Task: estimate the PBE result for monoclinic HfTi2VS8 (P2, monoclinic).
Answer: net magnetization 0.08 Bohr magnetons per atom

Task: estimate the PBE result for NbAl5 (P6322) (-0.8% uniaxial strain along [0001]).
Answer: lowest zone-center optical phonon frequency (negative if imaginary) 124.3 1/cm

Q: What does HSE06@PBE give for monoclinic W2Mo2S3Te5 (Pm, monoclinic) (+1.5% uniaxial deformation along [100])?
A: The computed smallest direct gap is 1.288 eV.

Task: estimate the PET-MAD-S 1.6 (machine-learned potential) result for rhombohedral KO3I (R3m).
Answer: atomic volume 17.6 Å3/atom
As measured, KO3I (P1) has a volume of 17.78 Å³/atom (diffraction).

Q: What does PW91 give for orthorhombic Cu3TaAs2I2 (Cmm2, orthorhombic)?
A: The electron band mass is 1.32 m_e.

Task: estimate the PBE+D3 result for beta-Si3N4 (P63/m) (+2.25% shear strain between [11-20] and [1-100]).
Answer: electron band mass 0.49 m_e
As measured, Si3N4 (amorphous) has an electron mass of 0.5 m_e (film, approximate value).

Q: What does PBEsol give for tetragonal Sr3ZrIrO7 (I4mm, tetragonal)?
A: The atomic volume is 13.8 Å3/atom.

Task: estimate the HSE06@PBE result for orthorhombic tridymite (SiO2) (C2221) (+2% biaxial strain in the (001) plane).
Answer: computed bandgap 7.33 eV
Experimentally, unstrained SiO2 (amorphous) has a band gap of 9.3 eV (photoconductivity).

Task: estimate the Stillinger-Weber (force field) result for CdZn3Se3Te (Cm) (-2.4% uniaxial strain along [010]).
Answer: atomic volume 25.1 Å3/atom

Task: estimate the RPBE result for monoclinic TaNO (C2/m, monoclinic) (+0.8% uniaxial deformation along [100]).
Answer: electron band mass 1.17 m_e

Q: What does PBE give for cubic Ba2Si (Fm-3m, cubic)?
A: The atomic volume is 42.4 Å3/atom.

Q: What does rigid-ion Morse (force field) give for cubic Ba2ZrTiO6 (Fm-3m, cubic) ((001) biaxial strain, ε = +1%)?
A: The atomic volume is 13.9 Å3/atom.